Simulation summary

Task: estimate the HSE06+D3 result for Li2CdGeSeS3 in Pmn21.
Answer: calculated least direct gap 3.23 eV and density 3.71 g/cm³

Q: What does HSE06 hybrid DFT give for orthorhombic La2AlP3 in No. 62?
A: The calculated least direct gap is 0.21 eV and the calculated band gap with spin-orbit coupling is 0.21 eV.

Q: What does r2SCAN+rVV10 give for tetragonal CsLiCdGeP4 in No. 82?
A: The calculated least direct gap is 2.02 eV.

Task: estimate the HSE06 hybrid DFT result for orthorhombic Rb2MgAuAs in No. 63.
Answer: calculated least direct gap 0.39 eV and calculated band gap with spin-orbit coupling 0.46 eV

Q: What does HSE06 hybrid DFT give for triclinic K5In(CN2)3 in No. 1?
A: The calculated least direct gap is 3.69 eV and the calculated band gap with spin-orbit coupling is 3.61 eV.

Q: What does HSE06 hybrid DFT give for trigonal magnesium metagermanate in No. 163?
A: The calculated least direct gap is 5.83 eV and the calculated band gap with spin-orbit coupling is 5.75 eV.
When MgGeO3 (Pbca) is measured, the optical gap is 5.68 eV (polycrystal, 295 K, diffuse reflectance).

Q: What does PBE0 give for cubic Ba2GaTaO6 in No. 225?
A: The calculated least direct gap is 6.34 eV, the calculated band gap with spin-orbit coupling is 6.25 eV, the density is 7.91 g/cm³ and the energy above competing phases is 4 meV/atom.

Q: What does HSE06 hybrid DFT give for monoclinic CaYScHfO6 in No. 7?
A: The calculated least direct gap is 6.35 eV, the calculated band gap with spin-orbit coupling is 6.32 eV, the density is 5.97 g/cm³ and the energy above competing phases is 19 meV/atom.

Task: estimate the HSE06 hybrid DFT result for rhombohedral Li2CaSn2Te4 in No. 166.
Answer: calculated least direct gap 1.58 eV

Task: estimate the HSE06 hybrid DFT result for rhombohedral yttrium sesquitelluride in No. 166.
Answer: calculated least direct gap 2.43 eV and calculated band gap with spin-orbit coupling 1.46 eV

Q: What does r2SCAN meta-GGA give for orthorhombic NaMgSbO4 in No. 62?
A: The calculated least direct gap is 2.89 eV.

Q: What does HSE06 hybrid DFT give for orthorhombic Rh2Ge3Te3 in No. 29?
A: The calculated least direct gap is 0.60 eV.

Q: What does HSE06 hybrid DFT give for monoclinic CaScAl3O7 in No. 14?
A: The calculated least direct gap is 5.54 eV and the density is 3.08 g/cm³.

Task: estimate the HSE06 hybrid DFT result for orthorhombic ordered In1.5Ga0.5O3 in No. 33.
Answer: calculated least direct gap 2.93 eV, calculated band gap with spin-orbit coupling 2.92 eV, density 6.66 g/cm³ and energy above competing phases 40 meV/atom

Q: What does HSE06 hybrid DFT give for tetragonal ordered Cd0.5Zn0.5F2 in No. 88?
A: The calculated least direct gap is 5.97 eV.

Task: estimate the HSE06 hybrid DFT result for KBeAs in P63/mmc.
Answer: calculated least direct gap 1.83 eV